DFT results

When Ti2Co intermetallic in Fd-3m is calculated with GGA-PBEsol, the V/N is 14.2 Å³ per atom. We ran r²SCAN on Ti2TaB4 (titanium tantalum boride) in Imm2 and found that its magnetic moment per atom is 0.00 μB/atom. When Ta2Te2O9 in Pbcn is calculated with r²SCAN, the enthalpy of formation is -2.12 eV atom⁻¹. We ran HSE06 on Mg2SiSe4 in I-4 and found that its calculated band gap is 3.24 eV. When CoIr2 intermetallic in Immm is calculated with r²SCAN, the largest local moment is 1.78 Bohr magnetons, the magnetic polarization J is 0.48 T, the absolute spin polarisation at the Fermi level is 1 % and the energy change from FM to the most stable non-FM ordering is 7 meV per magnetic atom. We ran r²SCAN on Hf6Os5Au2 intermetallic in I4/mmm and found that its magnetic moment per atom is 0.00 μB/atom. We ran HSE06 on SiS2 in P21/c and found that its calculated lowest direct bandgap is 4.29 eV. When MoGeSb in P4/nmm is calculated with GGA-PBEsol, the crystal density is 8.96 g/cc and the DOS(EF) is 0.87 per eV per atom. We ran DD-r²SCANH with spin-orbit coupling on tetragonal YSF and found that its calculated band gap is 2.83 eV. When hcp Rh is calculated with r²SCAN, the compression modulus is 281 GPa. In experiments on Rh (fcc, Fm-3m), the bulk modulus is 276 GPa (298 K, annealed). We ran r²SCAN on a neutral vacant N site in Ti6Al2N (titanium aluminum nitride) in I4/mmm (N-rich) and found that its defect formation enthalpy ΔHf is 4.00 eV. When β-LiAlSiO4 in P6_422 is calculated with r²SCAN, the enthalpy of formation is -3.01 eV atom⁻¹. When LiAlSiO4 (phase not stated) is measured, the formation enthalpy is -3.1451 eV/atom (298 K). When the (1 1 1) surface plane of TiCuAl2 intermetallic in P4/mmm (sites: 2) is calculated with RPA, on RPBE's structures, the RPA adsorption energy of CO is -1.19 eV. We ran r²SCAN+rVV10 on the Sr3P2O (2 1 0) surface in P4/mbm (remark: may be polar) and found that its E_surf is 1.02 J/m^2. When Fe5Al8 in I4/m is calculated with r²SCAN, the V/N is 13.3 Å³ per atom. When the (10-10) surface of TiTa2ZnC2 in P63/mmc is calculated with r²SCAN, the electron work function is 4.06 eV. When CsCuUTeSe2 in Cmcm is calculated with r²SCAN+rVV10, the magnetic moment per atom is 0.00 μB/atom. We ran r²SCAN on In2SnO4 (indium tin oxide) in Fd-3m and found that its enthalpy of formation is -1.57 eV atom⁻¹. When NbGe2 in Pnma is calculated with r²SCAN, the enthalpy of formation is -0.25 eV atom⁻¹. Experiment gives NbGe2 (hexagonal, P6222) a formation enthalpy of -87.1 kJ/mol (298 K, derived from disproportionation temperature and thermodynamic data). We ran r²SCAN on Ca2ZrO3 (calcium zirconium oxide) in P6_3/mmc and found that its compression modulus is 153 GPa. We ran HSE06 with spin-orbit coupling where it matters, averaged at 300 K, over all directions on CdSiP2 in Pna2_1 (carriers: holes) and found that its HSE06 mean hole effective mass mh* is 0.50 m₀. As measured, CdSiP2 (chalcopyrite, I-42d) has a hole mass of 0.7 m_e. When C6H12P6O2N8Cl6 in P-1 is calculated with HSE06, the calculated band gap is 5.52 eV. We ran r²SCAN on KAlO2 (potassium aluminum oxide) in I-42d and found that its V/N is 14.3 Å³ per atom. In the lab, KAlO2 (Pbca) shows a volume of 14.35 Å³/atom (300 K, diffraction). We ran r²SCAN on the ordered PtGa0.5Al0.5 (1 0 0) surface in P2_1 and found that its non-dissociative CO2 adsorption energy with the r2SCAN functional is -0.13 eV.